HSE06 gives Na2ZnSnCl6 (R3) (on the lattice of Na2CdSnCl6) a theoretical smallest direct gap of 4.041 eV.
HSE06 predicts that monoclinic Ag2 Ga1 Sb1 Te4 (C2) has a theoretical smallest direct gap of 1.293 eV.
Experimentally, unstrained Zn3V2O8 (Cmce) has a band gap of 2.96 eV (powder, UV-vis absorption edge with integrating sphere). HSE06 gives rhombohedral zinc orthovanadate (R-3m) (+1% equibiaxial strain in (0001)) a theoretical smallest direct gap of 4.670 eV, an energy relative to the unstrained cell of 1.423 meV/atom and a mean in-plane stress, positive in tension of 2.033 GPa.
vdW-DF2 predicts that rhombohedral Br2 Hf1 Se1 (R3m) has a theoretical smallest direct gap of 1.843 eV.
M08-SO gives orthorhombic Mg4 S1 Te3 (Amm2) a theoretical smallest direct gap of 3.841 eV.
HSE06 gives tetragonal Hf1 N8 Si5 (I-4) a theoretical smallest direct gap of 4.842 eV.
r2SCAN gives monoclinic Ag2 F4 O2 Ru1 (C2/m) (-2% equibiaxial strain in (010)) a theoretical smallest direct gap of 1.068 eV.
EV93 predicts that trigonal Cd2 S5 Te3 Zn6 (P3m1) has a theoretical smallest direct gap of 0.315 eV.
r²SCAN-L predicts that TiSn2O6 (P-31m) (on the lattice of ZrSn2O6) has a theoretical smallest direct gap of 2.282 eV.
As measured, Cs2HgSe2 (Pbam) has an optical gap of 3.0 eV (at an unstated temperature, by diffuse reflectance, on a powder). HSEsol predicts that Cs2HgSe2 (C2/m) (+1.2% biaxial strain in the (001) plane) has a theoretical smallest direct gap of 2.511 eV.
In experiments on LaNbO4 (C2/c), the optical gap is 4.35 eV (from a fit that allows for excitons, at an unstated temperature, by diffuse reflectance, on a powder). r²SCAN+D3(BJ)-ATM+SOC predicts that monoclinic lanthanum niobate (shear strain of +2.25% between the [100] and [010] directions) has a theoretical smallest direct gap of 4.483 eV.
DSH gives Cd2HfTiO6 (R3) (-1.5% uniaxial strain along [0001]) a theoretical smallest direct gap of 5.578 eV.
LAK predicts that trigonal Pb6 S1 Se4 Te1 (P3m1) (+2.4% equibiaxial strain in (0001)) has a theoretical smallest direct gap of 0.991 eV.
HLE17 gives triclinic Mg3 Pb2 S4 Se2 Zn1 (P1) (+1.5% equibiaxial strain in (001)) a theoretical smallest direct gap of 2.787 eV.
AM05 gives YScO4 (Cm) (+1% biaxial strain in the (001) plane) a theoretical smallest direct gap of 3.488 eV.
HSE06 gives monoclinic Ge1 O4 Si3 Sr12 (Pm) (+3% axial strain in the [001] direction) a theoretical smallest direct gap of 0.984 eV.
HSE06+D3 gives CH4N2Se (P-421m) (+2% biaxial strain in the (001) plane) a theoretical smallest direct gap of 4.749 eV and a hole mass (harmonic mean over directions) of 2.356 m_e.
HSE06 predicts that trigonal Ag1 Li3 Lu4 Te8 (P-3m1) has a theoretical smallest direct gap of 1.598 eV and a median energy of the optical transitions of 4.981 eV.
rSCAN gives monoclinic Cd3 Pb1 S2 Te2 (Pm) a theoretical smallest direct gap of 0.787 eV.
GW (G₀W₀@HSE06) gives cubic I1 Li6 O5 P1 (F-43m) (+3% equibiaxial strain in (001)) a theoretical smallest direct gap of 8.086 eV.
optB88-vdW predicts that monoclinic F2 H18 N2 Pd1 Sn6 (C2/m) (pressure: 3 GPa) has a theoretical smallest direct gap of 1.999 eV.
GLLB-SC predicts that monoclinic C8H18N2O4 (C2/m) (pressure: 1.5 GPa) has a theoretical smallest direct gap of 7.848 eV.
In experiments on PbS (rocksalt, Fm-3m) at ambient pressure, the smallest direct gap is 0.41 eV (300 K, direct). rev-vdW-DF2 predicts that orthorhombic lead(II) sulfide (Cmcm) (pressure: 4 GPa) has a theoretical smallest direct gap of 0.951 eV.
HSE06 gives cubic cesium hexafluoroplatinate(IV) (Fm-3m) (lattice parameters set to Cs2NiF6 values) a theoretical smallest direct gap of 4.919 eV.
DD-PBE0 gives triclinic C16H20S2 (P-1) a theoretical smallest direct gap of 4.548 eV.
GW (G₀W₀@r²SCAN) gives orthorhombic O4 Si1 Sn1 (Cmmm) a theoretical smallest direct gap of 4.856 eV.
evGW0@r²SCAN gives orthorhombic As1 Hg1 Sb1 Sr2 (Cmc21) (+1% biaxial strain in (001), no Poisson relaxation) a theoretical smallest direct gap of 0.296 eV.
r²SCAN+rVV10 gives monoclinic F8 Ge2 Zr1 (C2/m) (+0.5% axial strain in the [010] direction) a theoretical smallest direct gap of 4.717 eV.
As measured, Se (P3221) at ambient pressure has a smallest direct gap of 1.95 eV (at an unstated temperature). EV93 gives Se (R-3) (at 1.5 GPa) a theoretical smallest direct gap of 1.737 eV.
HSE06+D3 predicts that rhombohedral Br3 Ge1 H4 N1 (R3) (remark: doubtful: two programs disagree under rev-vdW-DF2) has a theoretical smallest direct gap of 2.845 eV.
GW (G₀W₀@PBE) predicts that rhombohedral lanthanum oxyfluoride has a theoretical smallest direct gap of 6.948 eV.
SCC-DFTB+LJ (tight binding) gives C22H12S4 (P-1) a theoretical smallest direct gap of 1.756 eV.